crystal & symmetry & system & functional & remark & result & experiment \\
\hline
Cu₂ZnSnSe₃S & No. 8 & mobile electrons & HSE06 with spin–orbit coupling & - & peak τ-scaled power factor σS²/τ at 300 K 3.2 ×10¹⁰ W/(m K² s); peak τ-scaled power factor σS²/τ at 600 K 11 ×10¹⁰ W/(m K² s); peak τ-scaled power factor σS²/τ at 900 K 21 ×10¹⁰ W/(m K² s) & - \\
KLuS₂ (potassium lutetium sulfide) & No. 166 & - & r2SCAN & without LO-TO splitting & highest-frequency Γ mode without LO–TO splitting 286 1/cm & highest zone-centre phonon 287 cm⁻¹ (single crystal, 300 K, Raman) \\
RhAsS4 & C2/m & holes & r2SCAN with spin–orbit coupling & The undoped crystal's own electrons and holes change the coefficient by 10 μV/K or more up to 10¹⁹ per cm³ at 900 K, and the second set's often at heavier doping and lower temperature too. Those values hang on the gap, and on giving electrons and holes the same relaxation time. r2SCAN usually makes a gap too narrow. HSE06 gives these bands a gap of 1.41 eV & peak τ-scaled power factor σS²/τ at 300 K 37 ×10¹⁰ W/(m K² s); peak τ-scaled power factor σS²/τ at 600 K 65 ×10¹⁰ W/(m K² s); peak τ-scaled power factor σS²/τ at 900 K 79 ×10¹⁰ W/(m K² s) & - \\
Ca₆P₃N & No. 148 & 300 K & r2SCAN+rVV10 & - & phononic part of the thermal conductivity 3.7 W/mK; lattice thermal conductivity κ_l in the absence of isotopic disorder 3.8 W/mK; κ_ph with boundary scattering for 100 nm grains 2.5 W/mK; lattice thermal diffusivity (D_lat) 2.6 mm²/s; volumetric heat capacity at constant volume 1.45 MJ/(m³ K); heat-capacity-weighted mean anharmonic linewidth relative to frequency (%) 1.9 & - \\
C₇H₆N₄Zn & No. 15 & - & r2SCAN+rVV10 and r2SCAN & - & Fröhlich α (electrons) 1.71; polaron binding energy E_pol (electron) 69 meV; polaron-renormalized electron effective mass 3.0 mₑ; dimensionless Fröhlich hole–phonon coupling constant 3.00; E_b (hole polaron) 124 meV; hole-polaron mass m_pol 12 mₑ & - \\
Ga₂Se₂S & No. 44 & - & r2SCAN+rVV10 & - & average phonon frequency of the Ga atoms 178 1/cm; average phonon frequency of the Se atoms 157 1/cm; average phonon frequency of the S atoms 244 1/cm & - \\
SrYCuS₃ & No. 62 & 300 K & r2SCAN & - & wavenumber below which vibrational modes carry 50% of the heat current 54 1/cm; wavenumber below which vibrational modes carry 90% of the heat current 136 1/cm & - \\
CsBiF₆ (caesium hexafluorobismuthate) & No. 148 & - & r2SCAN & - & vibrational free energy at 50 K 41 meV/atom; vibrational free energy at 100 K 35 meV/atom; vibrational free energy at 200 K 13 meV/atom; vibrational free energy at 298 K -18 meV/atom; vibrational free energy at 600 K -154 meV/atom; vibrational free energy at 1000 K -392 meV/atom & - \\
Hf₂TiO₆ & No. 136 & 300 K & r2SCAN & - & phononic part of the thermal conductivity 7.4 W/mK; lattice thermal conductivity κ_l in the absence of isotopic disorder 7.4 W/mK; κ_ph with boundary scattering for 100 nm grains 5.1 W/mK; lattice thermal diffusivity (D_lat) 2.7 mm²/s; volumetric heat capacity at constant volume 2.69 MJ/(m³ K); heat-capacity-weighted mean anharmonic linewidth relative to frequency (%) 3.2 & - \\
calcite-type scandium orthoborate & - & - & r2SCAN & - & isotropic average of the static dielectric tensor 12.6; average polar optical phonon energy ħω_po 83 meV; mean phonon energy 67 meV & - \\
Pb₂ZrTiO₆ (lead zirconate titanate 50/50) & No. 107 & inner-shell 1s electrons of O atoms & HSE06 & - & core-electron binding energy (CEBE) measured from the VB top 526.89 eV & - \\
SrGaGeH & No. 156 & p-type carriers & HSE06 with spin–orbit coupling & - & thermopower S with 1e+18 carriers/cm³ at 600 K 502 μV K⁻¹; thermopower S with 1e+19 carriers/cm³ at 600 K 311 μV K⁻¹; thermopower S with 1e+20 carriers/cm³ at 600 K 154 μV K⁻¹; thermopower S with 1e+21 carriers/cm³ at 600 K 62 μV K⁻¹ & - \\
Pb₂Ti₄O₉F₂ & No. 12 & - & r2SCAN & - & rms vibrational amplitude of Pb in the a direction at 298 K 0.103 angstrom; rms displacement of Pb along the b axis at 298 K 0.112 angstrom; rms thermal displacement of Pb atoms parallel to c at 298 K 0.109 angstrom; rms vibrational amplitude of Ti in the a direction at 298 K 0.070 angstrom; rms displacement of Ti along the b axis at 298 K 0.066 angstrom; rms thermal displacement of Ti atoms parallel to c at 298 K 0.073 angstrom & - \\
Ba₂AuBi & No. 225 & - & r2SCAN+rVV10 & - & vibrational free energy at 50 K 8 meV/atom; vibrational free energy at 100 K -5 meV/atom; vibrational free energy at 200 K -47 meV/atom; vibrational free energy at 298 K -102 meV/atom; vibrational free energy at 600 K -314 meV/atom; vibrational free energy at 1000 K -655 meV/atom & - \\
CuZn₃InS₅ & No. 1 & p-type carriers & HSE06 with spin–orbit coupling & - & maximum S²σ/τ at 300 K for abs(S) ≥ 100 μV/K 7.9 ×10¹⁰ W/(m K² s) & - \\
WO₃ (tungstic oxide) & No. 62 & - & r2SCAN & - & formation energy from the elements -2.27 eV/atom & WO3 (yellow, P21/c): formation enthalpy -840 kJ/mol (298 K) \\